DFT results

formula  space group  case  functional  remark  net magnetization [μB/atom]  measured
cubic SrRuO3  Pm-3m  -  GGA-PBE  not the ground state  0.42  SrRuO3 (orthorhombic): saturation moment per atom = 0.28 μB (low temperature)
Fe$_3$Pd$_2$  I4/mmm  -  GGA-PBE  -  1.76  -
V$_2$MnBa$_2$O$_9$  P2$_1$  -  PBE+U  -  0.21  -
FeMoPBi  P3m1  [0001], [1$\bar{1}$00] shear strain component = +2.25%  GGA-PBE  -  0.31  -
V2Se5  Pbam  at 10 GPa  GGA-PBEsol  -  0.19  -
RuCdSrO$_4$  I4mm  -  r²SCAN  doubtful  0.28  -
Co  I4/mmm  -  MS2  -  1.85  Co (P63/mmc): saturation moment per atom = 1.715 μB (single crystal, Magnetic balance from -183 degC up)
V$_2$LiNaSe$_4$  P2/m  [001] axis strained by +1.5%, remaining dimensions unchanged  GGA-PBEsol  -  0.50  -
CrBa$_3$O$_5$  I4/mcm  -  PBE+U  -  0.00  -
NiSc2O4  I4/mmm  -  r2SCAN+rVV10  -  0.27  -
RuV$_2$CoO$_6$  R3  (0001) biaxial strain, ε = +1%  LDA  -  0.30  -
monoclinic Cr$_3$Te$_4$  -  ferromagnetic (010) planes stacked antiferromagnetically  GGA-PBE  -  0.00  Cr3Te4 (monoclinic, C2/m): saturation moment per atom = 0.986 μB
MgMnV4O8  Imm2  -  PBE+U  -  0.36  -
CoBrCl  -  sheet  GGA-PBEsol  -  1.00  -
VWNb$_2$O$_8$  Cmm2  -  LAK  -  0.24  -
VBaO$_2$S  Pmm2  ferromagnetic (100) planes stacked antiferromagnetically  r2SCAN+rVV10  -  0.00  -